We ran DFT (r2SCAN) on the YNi4P2(211) surface [No. 136] (remark: on (211), N next to Ni and Y, H to Ni) and found that its DFT-r2SCAN energy of side-by-side NH3 dissociation products is -1.62 eV.
When BaIn2P2 [P21/m] is calculated with HSE06 with spin-orbit coupling where it matters, averaged at 300 K, over all directions, the average hole effective mass (HSE06) is 0.67 m0.
We ran DFT (r2SCAN) on the Hg8Cd7PdO16(120) surface [No. 12] and found that its ionization potential is 4.7 eV.
In the lab, SrZn2P2 (P-3m1) shows a band gap of 1.7 eV (powder, diffuse reflectance). We ran an optimally tuned hybrid with spin-orbit coupling on SrZn2P2 [P-3m1] and found that its computed E_gap is 1.5 eV.
We ran DFT (r2SCAN) on the NbNi4(121) surface [No. 87] and found that its r2SCAN energy change on adsorption of H2O without dissociation is -0.96 eV.
When the Ag18NiN6Se5O18(10-12) surface [No. 143] (non-spin-polarized) is calculated with DFT (r2SCAN) (remark: may be polar), the surface energy σ is 0.6 J/m².
We ran DFT (r2SCAN) on Zr2BeSi [No. 38] and found that its incompressibility is 135 GPa.
We ran DFT (r2SCAN) on Sc2Fe3Ga4 [No. 36] and found that its mean atomic volume is 16 A^3/atom.
When Ca2Al2O5 (phase not stated) is measured, the formation enthalpy is -707 kcal/mol (298 K). When Ca2Al2O5 [Ima2] is calculated with hybrid DFT (HSE06), the E_f is -3.1 eV/atom.
We ran r²SCAN+rVV10 on ScWN2 [No. 2] and found that its E_f is -1.4 eV/atom.
We ran DFT (r2SCAN) on TiVO3 [No. 148] and found that its modulus of rigidity is 90 GPa and its Young's modulus E is 236 GPa.
We ran DFT (r2SCAN) on Sm2RhGe3 [No. 191] and found that its theoretical density is 8.15 g/cm^3, its E_compound − E_competing phases is 8 meV atom⁻¹ and its Fermi-level density of states is 0.42 per eV per atom.
We ran a hydrogen-like model (on r²SCAN+rVV10's band mass) on As incorporated on the Se sublattice (As(Se)) in ScInSe2 [No. 166] (remark: a hydrogen-like estimate) and found that its energy separation between the deepest defect level and the nearest band edge is 0.00 eV and its arsenic acceptor ionization energy is 0.00 eV.
We ran the study of adsorption in HSE06 (starting from r²SCAN's structures) on the Zr3N2(01-12) surface [No. 167] and found that its adsorption energy E_ads of CO calculated with the HSE06 hybrid functional is -2.087 eV.
We ran DFT (r2SCAN) on Sm8Pd7ZnSb16 [No. 119] and found that its mean atomic volume is 24 A^3/atom.
We ran hybrid DFT (HSE06) on TaSb3O8 [Pc] and found that its computed minimum direct energy gap is 3.86 eV and its computed fundamental gap including spin–orbit effects is 3.50 eV.
When Ra4SrZr5O15 [No. 166] is calculated with DFT (r2SCAN), the modulus of rigidity is 98 GPa and the Young's modulus E is 246 GPa.
We ran hybrid DFT (HSE06) on NaMg4(AsO4)3 [No. 122] and found that its computed minimum direct energy gap is 5.77 eV.
We ran r²SCAN+rVV10 on the InSn2Sb(001) surface [No. 122] and found that its surface energy σ is 0.6 J/m².
When In3AsO7 [No. 11] is calculated with DFT (r2SCAN), the ε_elec from r2SCAN is 4.41.
We ran r²SCAN+rVV10 on Au2(SeO3)2(SeO4) [No. 36] and found that its E_f is -0.5 eV/atom.
When Zr3AlO [Cmcm] is calculated with DFT (r2SCAN), the E_f is -1.4 eV/atom.
When a F interstitial (F(i)) in tetragonal CdP2 is calculated with the study of a defect (r²SCAN, against HSE06's band edges), the E_form (mid-gap Fermi level, growth conditions favoring the defect) is 0.86 eV and the interstitial formation energy at mid-gap (elemental reference) is -2.63 eV.
We ran hybrid DFT (HSE06) on Y15Ag16GaSe32 [P1] and found that its E_f is -1.3 eV/atom.